Calculated properties

In<sub>2</sub>B<sub>3</sub>N<sub>5</sub> [Cm], neutral vacant nitrogen site (site 5 of 5), supercell of 30 atoms | PBE0 | calculated largest energy gap near the Fermi level: 1.399 eV | calculated ε(lowest unoccupied) − ε(highest occupied): 1.399 eV | net spin magnetic moment per cell: 0.998 μB | maximum site-projected spin moment: 0.308 μB
Cs<sub>2</sub>Hg<sub>3</sub>I<sub>8</sub> [P1] | DD-r2SCANH | calculated largest energy gap near the Fermi level: 3.324 eV | calculated ε(lowest unoccupied) − ε(highest occupied): 3.324 eV
MgZn<sub>5</sub>O<sub>6</sub> [C2/m] | HSE06 | calculated largest energy gap near the Fermi level: 3.121 eV | calculated ε(lowest unoccupied) − ε(highest occupied): 3.121 eV
HfTiGe<sub>2</sub>O<sub>8</sub> [Imm2], neutral vacant oxygen site (site 2 of 4), supercell of 24 atoms | r2SCAN+D3(BJ)-ATM | calculated largest energy gap near the Fermi level: 1.161 eV | calculated ε(lowest unoccupied) − ε(highest occupied): 1.161 eV
LaF3 [P63/m], Zr substituting for La, 1 in 12 | LDA | calculated largest energy gap near the Fermi level: 6.566 eV | calculated ε(lowest unoccupied) − ε(highest occupied): 0.052 eV [observed: undoped LaF3 (P-3c1): band gap 11.2 eV (at an unstated temperature)]
SrBi<sub>2</sub>O<sub>6</sub> [P-31m], magnesium at the bismuth position, sublattice concentration 1/6 | PBEsol+SOC (remark: doubtful) | calculated largest energy gap near the Fermi level: 0.750 eV [observed: undoped SrBi2O6 (P-31m): optical gap 1.93 eV (diffuse reflectance)]
fergusonite LuNbO4 [C2/c], Sc substituting for Lu, 1 in 4 | DD-RSH-CAM | calculated largest energy gap near the Fermi level: 6.272 eV | calculated ε(lowest unoccupied) − ε(highest occupied): 6.272 eV
In<sub>3</sub>Al<sub>4</sub>As<sub>4</sub>Sb<sub>3</sub> [P1], neutral antimony antisite on the indium site (next to 4 Sb), supercell of 42 atoms | r2SCAN+D4 | calculated largest energy gap near the Fermi level: 0.277 eV